TeI (C2/m): calculated and measured properties

Volume
- calculated, r2SCAN+D4: 41.24 Å³/atom
- calculated, r2SCAN+rVV10: 40.21 Å³/atom
- expt.: 37.97 Å³/atom (diffraction)

Band gap
- calculated, r2SCAN+rVV10: 0.55 eV
- calculated, HSE: 0.87 eV
- calculated, r2SCAN+D4: 0.64 eV
- expt.: 0.78 eV (β, single crystal, thermal gap from conductivity, electrical conductivity vs temperature)

Density
- calculated, r2SCAN+rVV10: 5.25 g/cm³
- calculated, r2SCAN+D4: 5.12 g/cm³
- expt.: 5.57 g/cm³ (β, single crystal, observed density, direct density measurement)
- expt.: 5.56 g/cm³ (β, single crystal)